First-principles data

DFT-PBEsol run on Y₃BiO₄Se₂ (Amm2), ε_biax = +0.5% in the (010) plane finished: volume = 17.5 Å^3/atom
DFT-PBEsol run on CoCu (P6̄m2), -1.6% [112̄0] uniaxial strain finished: volume = 10.8 Å^3/atom
rev-vdW-DF2 run on RuPt (P6̄m2), external pressure of 8 GPa finished: volume = 14.3 Å^3/atom
PET-OMat-S (machine-learned potential) run on MgSnV2O8 (Amm2) finished: volume = 12.6 Å^3/atom
GFN1-xTB (tight binding) run on GaInPAs (R3m) finished: volume = 24.4 Å^3/atom
PBE+D3(BJ) run on SbNbP₂Cl₂ (P3m1) finished: volume = 21.4 Å^3/atom
DFT (r2SCAN) run on MgZn2Te3 (Cm), +2% uniaxial strain along [100] finished: volume = 30.5 Å^3/atom
DFT-PBEsol run on Y2Sc2AlN5 (Cm), -3.6% uniaxial strain along [100] finished: volume = 11.9 Å^3/atom
PET-OMAD-S (machine-learned potential) run on ditungsten carbide (P3̄1m), ε_biax = -0.75% in the (0001) plane finished: volume = 12.3 Å^3/atom
PW91 run on MgZnIn4O8 (F-43m) finished: volume = 13.4 Å^3/atom
PET-OMAD-S (machine-learned potential) run on B1 lanthanum monoselenide finished: volume = 27.3 Å^3/atom [experiment: volume = 27.65 Å³/atom (diffraction)]
PET-OMat-S (machine-learned potential) run on Sr₂ZrPbO₆ (P4/mmm) finished: volume = 15.1 Å^3/atom
rVV10 run on GeInSbS₄ (R3m) finished: volume = 23.5 Å^3/atom
DFT-PBEsol run on epsilon-Ag3Sn (Pmmn), +0.8% biaxial strain in the (001) plane finished: volume = 18.3 Å^3/atom [experiment: unstrained Ag3Sn (Pmmn): volume = 18.49 Å³/atom (diffraction)]
DFT (r2SCAN) run on HfWTi₂O₈ (Cmmm) finished: volume = 11.2 Å^3/atom
MACE-MPA-0 (machine-learned potential) run on VCrB7C (Pm), +1.5% biaxial strain in the (001) plane finished: volume = 7.7 Å^3/atom
PBE+D3(BJ) run on selenium (C2/m) finished: volume = 22.0 Å^3/atom [experiment: Se (P21/c): volume = 29.25 Å³/atom (150 K, diffraction)]
MACE-MPA-0 (machine-learned potential) run on LaCu₂PS₂ (I4/mmm) finished: volume = 22.9 Å^3/atom
PW91 run on Pt₇Si₄ (P6̄m2) finished: volume = 16.0 Å^3/atom
PET-OMat-S (machine-learned potential) run on Fe₅Pt₃Ni₂ (P4/mmm) finished: volume = 12.6 Å^3/atom
DFT (LDA) run on Sc2Ge2Te5 (P-3m1) finished: volume = 27.1 Å^3/atom
MACE-MPA-0 (machine-learned potential) run on Mg₂Hg₃Zn₃S₈ (P3m1), ε_biax = +1% in the (0001) plane finished: volume = 23.7 Å^3/atom
PBE+D3(BJ) run on Zr₃TaS₈ (P2/m) finished: volume = 20.7 Å^3/atom
PET-OMAD-S (machine-learned potential) run on hcp rhenium, ε_biax = +1.5% in the (0001) plane finished: volume = 14.8 Å^3/atom [experiment: unstrained Re (P63/mmc): volume = 14.71 Å³/atom (diffraction)]